* TiZrN2 (space group P-6m2, hexagonal), fixed HfZrN2 cell: r2SCAN meta-GGA density of states within about 0.2 eV of the Fermi energy 0.317 states/eV per atom, average v_F 3.751 10⁵ m/s
* SrNaIn2 (space group Fm-3m, cubic), uniaxially strained by -0.8% along [110]: WC density of states within about 0.2 eV of the Fermi energy 0.526 states/eV per atom, average v_F 7.985 10⁵ m/s
* CuGaSe2 (copper gallium selenide) (space group P3m1, trigonal): DFT (PBEsol) density of states within about 0.2 eV of the Fermi energy 0.177 states/eV per atom, average v_F 2.615 10⁵ m/s
* TiHfCN (space group R3m, rhombohedral): DFT-LDA density of states within about 0.2 eV of the Fermi energy 0.314 states/eV per atom, average v_F 6.419 10⁵ m/s
* RuPd2Ni3Si3 (space group Amm2, orthorhombic): DFT (PBEsol) density of states within about 0.2 eV of the Fermi energy 0.470 states/eV per atom
* AlLa (space group Pm-3m, cubic): WC density of states within about 0.2 eV of the Fermi energy 0.435 states/eV per atom, average v_F 4.278 10⁵ m/s
* β-cobalt: DFT (PBEsol) density of states within about 0.2 eV of the Fermi energy 1.139 states/eV per atom, average v_F 3.766 10⁵ m/s, spin polarization around the Fermi energy -74.10 %, modulus of rigidity (Hill average) 114.5 GPa, modulus of elasticity (Hill average) 296.5 GPa, elastic modulus C12 195.8 GPa [experiment: Young's modulus 199.7 GPa (β (fcc), 298 K), C12 160 GPa (298 K); Co (P63/mmc): shear modulus 77.5 GPa (0 K)]
* NbBiCl (space group R3m, rhombohedral): DFT-LDA (remark: doubtful) density of states within about 0.2 eV of the Fermi energy 0.502 states/eV per atom